First-principles data

Task: estimate the r²SCAN result for monoclinic ordered Ga0.5Al0.5As (Cm, monoclinic) (+1% biaxial strain parallel to (001)).
Answer: longest center-to-vertex distance in the Al coordination polyhedron 2.477 angstrom and strain perpendicular to the (001) plane -0.726 %

Q: What does GW (G₀W₀@PBE) give for galena (PbS) (Fm-3m, cubic)?
A: The computed band gap is 0.82 eV.
In the lab, it shows a band gap of 0.41 eV (cubic, 298 K).

Q: What does GGA-PBEsol give for TaSiC2 (P3m1)?
A: The cell volume per atom is 12.2 Å³ per atom.

Q: What does LDA+U give for rhombohedral MgGeHf2O6 (R3, rhombohedral)?
A: The harmonic average of the effective mass of holes over crystal directions is 5.601 mₑ.

Task: estimate the rigid-ion Morse (force field) result for orthorhombic ordered Sn0.75Ge0.25O2 (Cmmm, orthorhombic).
Answer: ΔE relative to the Immm configuration -8.212 meV per atom

Task: estimate the GGA-PBE result for tetragonal VMoN2 (P4/mmm, tetragonal) (at 6 GPa) (remark: doubtful).
Answer: ⟨vF⟩ 3.948 10⁵ m/s and maximum site-projected spin moment 0.447 μB

Q: What does GGA-PBEsol give for monoclinic Zn10SSe8Te (Cm, monoclinic) (-3% biaxial strain parallel to (001)) (remark: doubtful)?
A: The harmonic average of the effective mass of holes over crystal directions is 0.272 mₑ.

Q: What does GGA-PBE give for tetragonal NbRu2Co (P4/mmm, tetragonal)?
A: The elastic Debye temperature θD is 466.9 K.

Task: estimate the DFT-LDA result for CoCuIn (P3m1) (+1% biaxial strain in the (0001) plane, other dimensions held).
Answer: density of states within about 0.2 eV of the Fermi energy 0.752 states/eV per atom, energy difference ΔE with respect to the unstrained lattice 3.093 meV per atom and avg. in-plane stress (+ = tension) 3.863 GPa

Q: What does SevenNet-0 (machine-learned potential) give for trigonal Hf2N2Se (P-3m1, trigonal)?
A: The cell volume per atom is 15.1 Å³ per atom.

Q: What does rSCAN give for Ga2CS (P3m1) (remark: doubtful: the cell isn't fully relaxed)?
A: The harmonic average of the effective mass of holes over crystal directions is 0.351 mₑ.

Q: What does HSE06@PBE give for CdPbS2 (Pmmn) (on the lattice of MgPbS2)?
A: The computed band gap is 1.08 eV.

Task: estimate the PET-OMat-S (machine-learned potential) result for orthorhombic Ba2LaTaO6 (Pmm2, orthorhombic) (at 4 GPa).
Answer: cell volume per atom 17.6 Å³ per atom

Task: estimate the MS2 result for trigonal GaY2N3 (P3m1, trigonal) (remark: doubtful: it includes the strain energy of another functional's geometry).
Answer: formation energy -1.01 eV atom⁻¹

Task: estimate the MACE-MPA-0 (machine-learned potential) result for RuIrCu6Al8 (Cmmm) (+1% uniaxial strain along [100]).
Answer: cell volume per atom 13.3 Å³ per atom

Task: estimate the r²SCAN result for Hf3ZrN4 (Imm2) (+2% uniaxial strain along [010]).
Answer: unit-cell parameter a 3.136 angstrom, unit cell dimension b 11.08 angstrom, cell parameter along the c axis 5.433 angstrom, calculated density 12.01 g/cm³, mean distance to the closest neighbouring atom 2.267 angstrom and shortest bond length from Hf to its first coordination sphere 2.260 angstrom

Q: What does PW91 give for a freestanding sheet of MnBi2S2Te2 (remark: doubtful)?
A: The electron affinity is 3.89 eV.

Task: estimate the DFT-LDA result for orthorhombic SnGeSeTe (Pmn2_1, orthorhombic).
Answer: computed minimum direct band gap 0.492 eV

Q: What does PET-OMat-S (machine-learned potential) give for GeSi3 (R3m) (+2.4% uniaxial strain along [0001], other dimensions held)?
A: The energy difference ΔE with respect to the unstrained lattice is 6.263 meV per atom and the tension-positive uniaxial stress is 3.899 GPa.

Task: estimate the SCAN result for orthorhombic Ti2GeO (Cmmm, orthorhombic) (remark: doubtful: it includes the strain energy of another functional's geometry).
Answer: formation energy -1.38 eV atom⁻¹

Q: What does PET-OMat-S+D3(BJ) (machine-learned potential) give for cubic Cs2CaZnBr6 (Fm-3m, cubic)?
A: The bulk modulus B is 26 GPa.

Task: estimate the PET-MAD-S 1.6 (machine-learned potential) result for Si2GeSn (Pmm2).
Answer: cell volume per atom 24.1 Å³ per atom

Task: estimate the SCAN result for monoclinic Ba2LaNbO6 (C2/m, monoclinic) (remark: doubtful: it includes the strain energy of another functional's geometry).
Answer: formation energy -3.30 eV atom⁻¹

Q: What does MACE-MPA-0 (machine-learned potential) give for tetragonal BaPd2P2 (I4/mmm, tetragonal) (initial space group I4/mmm)?
A: The polycrystalline shear modulus in the Voigt-Reuss-Hill approximation is 34.03 GPa, the VRH Young's modulus is 91.47 GPa, the ΔE relative to P4/mmm is 49.51 meV per atom, the Poisson's ratio (Voigt–Reuss–Hill average) is 0.344, the speed of sound (longitudinal, polycrystalline) is 4.493 km s⁻¹ and the polycrystalline transverse sound velocity is 2.191 km s⁻¹.

Q: What does HSE03 give for a freestanding sheet of CoPS4?
A: The computed band gap is 1.95 eV.

Q: What does LAK give for rhombohedral NiO (R-3m, rhombohedral)?
A: The computed band gap is 2.70 eV.
In experiments on it, the band gap is 3.5 eV (4 K, optical reflectivity).

Q: What does GGA-PBEsol give for cubic NiFe (Pm-3m, cubic) (remark: without LO-TO splitting)?
A: The highest-frequency Γ mode without LO–TO splitting is 214 cm⁻¹.

Q: What does GGA-PBE give for monoclinic ordered Sn0.5Si0.5O2 (C2, monoclinic) (+0.5% uniaxial strain parallel to [010])?
A: The CBM effective mass is 0.64 mₑ.

Q: What does GGA-PBEsol give for Si5C (P3m1) (on the lattice of Ge5C)?
A: The mean distance to the closest neighbouring atom is 2.208 angstrom and the average distance from the Si site to its first coordination shell is 2.341 angstrom.

Q: What does r²SCAN give for antiperovskite Sc3BPb?
A: The unit-cell parameter a is 4.671 angstrom, the calculated density is 5.750 g/cm³, the mean distance to the closest neighbouring atom is 2.529 angstrom, the shortest bond length from B to its first coordination sphere is 2.336 angstrom and the longest center-to-vertex distance in the B coordination polyhedron is 2.336 angstrom.
When it is measured, a = 4.622 Å (antiperovskite).

Task: estimate the r²SCAN result for tetragonal BaMgSn2O6 (P4/mmm, tetragonal) (remark: doubtful).
Answer: harmonic average of the effective mass of holes over crystal directions 1.526 mₑ

Q: What does PET-OMat-S (machine-learned potential) give for monoclinic VTi2NiSi4 (Pm, monoclinic)?
A: The cell volume per atom is 13.8 Å³ per atom.